At the DFT (LDA) level, Si substituting for C in Ti3AlC (Cmcm) (1 in 6) shows a near-Fermi-level density of states (DOS, window half-width ≈ 0.4 eV) of 0.720 states/eV per atom.
At the r2SCAN+SOC level, a neutral Al vacancy (next to 12 Ag) in Ag8Al3 (C2/m, no. 12) (calculated in a cell of 33 atoms) shows a near-Fermi-level density of states (DOS, window half-width ≈ 0.4 eV) of 0.274 states/eV per atom.
According to DFT-r2SCAN, an Au-on-Mo substitution in MoAl5 (R-3c, no. 167) (1 in every 8 substituted) has a near-Fermi-level density of states (DOS, window half-width ≈ 0.4 eV) of 0.299 states/eV per atom.
According to DFT-PBEsol, a neutral Mo vacancy (next to 8 Ta) in TiTa2Mo3 (P4/mmm, no. 123) (calculated in a cell of 24 atoms) has a near-Fermi-level density of states (DOS, window half-width ≈ 0.4 eV) of 1.131 states/eV per atom.
At the LAK level, a Bi-on-Pd substitution in PdNiGe (P4/nmm, no. 129) (1 in every 8 substituted) shows a near-Fermi-level density of states (DOS, window half-width ≈ 0.4 eV) of 0.390 states/eV per atom.
At the BEEF-vdW level, Sn substituting for Co in FeCo2Ga (Fm-3m) (1 in 16) shows a near-Fermi-level density of states (DOS, window half-width ≈ 0.4 eV) of 0.551 states/eV per atom, a spin polarisation near the Fermi level of -29.90 %, a net spin magnetic moment per cell of 40.82 μB and a largest local magnetic moment (spin contribution) of 2.821 μB.
As measured, TaCo2Al (Fm-3m) has an ordered moment of 0.75 μB (for Co). At the DFT-PBEsol level, TaCo2Al (Fm-3m) shows a near-Fermi-level density of states (DOS, window half-width ≈ 0.4 eV) of 0.553 states/eV per atom and a largest local magnetic moment (spin contribution) of 0.978 μB.
According to DFT (LDA), a Zn-on-Cu substitution in copper germanium sulphide (Cu2GeS3) (Imm2, no. 44) (1 in every 10 substituted) has a near-Fermi-level density of states (DOS, window half-width ≈ 0.4 eV) of 0.127 states/eV per atom.
At the DFT-PBEsol level, Cu8P (I4/mmm) shows a near-Fermi-level density of states (DOS, window half-width ≈ 0.4 eV) of 0.320 states/eV per atom.
At the WC level, orthorhombic molybdenum hemicarbide shows a near-Fermi-level density of states (DOS, window half-width ≈ 0.4 eV) of 0.579 states/eV per atom.
According to OFR2, NbV4Ru (Amm2) has a near-Fermi-level density of states (DOS, window half-width ≈ 0.4 eV) of 1.019 states/eV per atom.
According to DFT-r2SCAN, Ir substituting for Ru in Ba3Ru2NiO9 (P-3m1) (1 in 4) (remark: not the ground state; doubtful) has a near-Fermi-level density of states (DOS, window half-width ≈ 0.4 eV) of 0.216 states/eV per atom, a spin polarisation near the Fermi level of 20.71 %, a net spin magnetic moment per cell of 10.91 μB and a largest local magnetic moment (spin contribution) of 1.975 μB.